Simulation summary

MnRu3 [P4/mmm, No. 123] was studied in GGA-PBEsol (remark: doubtful), where its ρ equals 11.73 g/cc, its mean NN distance equals 2.566 angstrom, its unit-cell edge length a equals 2.636 angstrom, its lattice constant c equals 7.298 angstrom and its mean distance between the ruthenium site and the 8 closest atoms equals 2.611 angstrom.

Within r²SCAN, PbSi2C2Sn [Imm2, No. 44] (at 3 GPa) is found to have a ρ of 6.418 g/cc, a mean NN distance of 2.067 angstrom and a mean distance between the lead site and the 2 closest atoms of 2.853 angstrom.

Within GGA-PBE, InBSF4 [F-43m] is found to have a ρ of 4.111 g/cc, a mean NN distance of 1.863 angstrom, a unit-cell edge length a of 7.228 angstrom and a mean distance between the sulfur site and the 20 closest atoms of 3.036 angstrom.

Within GGA-PBEsol, Y3AlN4 [Cmmm, No. 65] (Immm order with 42% unlike pairs) is found to have a ρ of 5.577 g/cc, a mean NN distance of 2.302 angstrom, a unit-cell edge length a of 6.597 angstrom, a unit-cell parameter b of 9.529 angstrom and a lattice constant c of 3.313 angstrom.

Measurements on SrTiO3 (Pm-3m) find a density of 5110 kg/m³ (298 K) and a = 3.92 Å (perovskite, cubic perovskite cell). cubic SrTiO3 was studied in LDA, where its ρ equals 5.291 g/cc, its mean NN distance equals 2.091 angstrom, its unit-cell edge length a equals 3.862 angstrom and its mean distance between the strontium site and the 12 closest atoms equals 2.731 angstrom.

Experiment gives ZnSiP2 (I-42d) a density of 3.39 g/cm³ (X-ray). Within GGA-PBE, ZnSiP2 [Pmn21, No. 31] is found to have a ρ of 3.304 g/cc and a mean NN distance of 2.254 angstrom.

Within GGA-PBE, Pd4S5F3 [Imm2, No. 44] (at 3 GPa) is found to have a ρ of 5.394 g/cc, a mean NN distance of 2.224 angstrom, a shortest S nearest-neighbour distance of 2.270 angstrom, a distance from S to its farthest first-shell neighbor of 2.961 angstrom and a volumetric strain of -17.49 %.

Within PBE+D3(BJ), YAl2N3 [P-3m1, No. 164] is found to have a ρ of 4.098 g/cc, a mean NN distance of 1.984 angstrom, a unit-cell edge length a of 3.678 angstrom, a lattice constant c of 12.79 angstrom and a mean distance between the yttrium site and the 3 closest atoms of 2.125 angstrom.

Co3SSe2 [P4/nmm, No. 129] was studied in rev-vdW-DF2, where its ρ equals 6.049 g/cc, its mean NN distance equals 2.237 angstrom, its unit-cell edge length a equals 3.605 angstrom, its lattice constant c equals 15.50 angstrom and its mean distance between the cobalt site and the 8 closest atoms equals 2.406 angstrom.

MnFeCoNi [P3m1] was studied in GGA-PBEsol, where its ρ equals 9.333 g/cc, its mean NN distance equals 2.384 angstrom, its unit-cell edge length a equals 2.445 angstrom, its lattice constant c equals 7.851 angstrom and its mean distance between the cobalt site and the 12 closest atoms equals 2.443 angstrom.

HfMoCN [R3m, No. 160] was studied in r²SCAN, where its ρ equals 11.24 g/cc, its mean NN distance equals 2.193 angstrom, its unit-cell edge length a equals 3.151 angstrom, its lattice constant c equals 15.48 angstrom and its mean distance between the molybdenum site and the 6 closest atoms equals 2.230 angstrom.

half-Heusler TiPtSn (+1.5% biaxial strain in the (001) plane) was studied in GGA-PBEsol, where its ρ equals 10.16 g/cc, its mean NN distance equals 2.678 angstrom, its shortest Ti nearest-neighbour distance equals 2.678 angstrom, its distance from Ti to its farthest first-shell neighbor equals 2.678 angstrom and its strain along the (001) plane normal equals -1.572 %.

FeMo7 [Im-3m] was studied in GGA-PBEsol, where its ρ equals 10.18 g/cc, its mean NN distance equals 2.681 angstrom, its unit-cell edge length a equals 6.192 angstrom and its mean distance between the iron site and the 8 closest atoms equals 2.681 angstrom.

η-Cu2In [P63/mmc, No. 194] was studied in GGA-PBE (remark: doubtful), where its ρ equals 8.712 g/cc.

Al4PAs2Sb [Pm, No. 6] was studied in GGA-PBE, where its ρ equals 3.492 g/cc, its mean NN distance equals 2.468 angstrom, its unit-cell edge length a equals 7.101 angstrom, its unit-cell parameter b equals 4.101 angstrom, its lattice constant c equals 7.109 angstrom and its β angle of the conventional unit cell equals 109.4 °.

Au2Ag3Zn3 [P4mm] was studied in GGA-PBEsol, where its ρ equals 12.10 g/cc, its mean NN distance equals 2.729 angstrom, its unit-cell edge length a equals 4.002 angstrom, its lattice constant c equals 7.833 angstrom and its mean distance between the zinc site and the 12 closest atoms equals 2.778 angstrom.

Mn3Ru3In2C2 [P4mm, No. 99] was studied in GGA-PBEsol, where its ρ equals 9.414 g/cc, its mean NN distance equals 2.131 angstrom, its unit-cell edge length a equals 4.018 angstrom and its lattice constant c equals 7.886 angstrom.

Within GGA-PBE, Ba2TiSnO6 [P4/mmm] is found to have a ρ of 6.414 g/cc, a mean NN distance of 2.192 angstrom, a unit-cell edge length a of 4.119 angstrom, a lattice constant c of 8.197 angstrom and a mean distance between the barium site and the 12 closest atoms of 2.908 angstrom.

Experiment gives Cu2HgGeS4 (I-42m) a density of 5.53 g/cm³ (stannite, 300 K, X-ray) and a = 5.49 Å. stannite Cu2HgGeS4 [I-42m] was studied in GGA-PBEsol, where its ρ equals 5.624 g/cc, its mean NN distance equals 2.300 angstrom, its unit-cell edge length a equals 5.463 angstrom, its lattice constant c equals 10.46 angstrom and its mean distance between the mercury site and the 4 closest atoms equals 2.548 angstrom.

Within GGA-PBE, RhNiCu [P3m1] is found to have a ρ of 9.885 g/cc, a mean NN distance of 2.546 angstrom, a unit-cell edge length a of 2.632 angstrom, a lattice constant c of 6.302 angstrom and a mean distance between the rhodium site and the 12 closest atoms of 2.628 angstrom.

GeZrTi2O8 [Imm2, No. 44] was studied in GGA-PBE, where its ρ equals 4.852 g/cc, its mean NN distance equals 1.949 angstrom, its unit-cell edge length a equals 6.562 angstrom, its unit-cell parameter b equals 6.648 angstrom, its lattice constant c equals 6.082 angstrom and its mean distance between the germanium site and the 6 closest atoms equals 1.942 angstrom.

Pb2SSe [R-3m, No. 166] was studied in r²SCAN, where its ρ equals 7.778 g/cc, its mean NN distance equals 3.020 angstrom, its unit-cell edge length a equals 4.297 angstrom, its lattice constant c equals 21.04 angstrom and its mean distance between the lead site and the 6 closest atoms equals 3.039 angstrom.

In the lab, Si (Fd-3m) shows a density of 2.329 g/cm³ (diamond, 300 K) and a = 5.43 Å (face-centred cubic). Si was studied in GGA-PBEsol, where its ρ equals 2.329 g/cc, its mean NN distance equals 2.352 angstrom, its unit-cell edge length a equals 5.431 angstrom and its mean distance between the silicon site and the 4 closest atoms equals 2.352 angstrom.

SnSSe [P-6m2, No. 187] was studied in PBE+D3(BJ), where its ρ equals 5.562 g/cc, its mean NN distance equals 2.725 angstrom, its unit-cell edge length a equals 3.722 angstrom, its lattice constant c equals 11.43 angstrom and its mean distance between the tin site and the 6 closest atoms equals 2.725 angstrom.